[r2SCAN+D3(BJ)] zinc-blende CdS: volume = 25.1 Å³/atom; vs experiment: volume 24.81 Å³/atom (diffraction)
[DFT (PBEsol)] 4H-Ag, initial space group P63/mmc: volume = 16.7 Å³/atom; vs experiment: volume 18.04 Å³/atom (diffraction)
[RPBE] Al (Fm-3m): volume = 16.4 Å³/atom; vs experiment: volume 16.41 Å³/atom (diffraction)
[PET-OMat-S (machine-learned potential)] TiMoN (R3m): volume = 12.4 Å³/atom
[DFT (PBE)] CsCl-type RbBr (Pm3̄m): volume = 37.0 Å³/atom; vs experiment: RbBr (Fm-3m): volume 40.65 Å³/atom (diffraction)
[RPBE] WVN₂ (Imm2): volume = 9.7 Å³/atom
[PET-OMAD-S (machine-learned potential)] antiperovskite Sc3InB (Pm-3m): volume = 19.9 Å³/atom; vs experiment: volume 18.96 Å³/atom (diffraction)
[r2SCAN meta-GGA] RbO₃Br (R3m), (0001) biaxial strain, ε = -1%: volume = 17.7 Å³/atom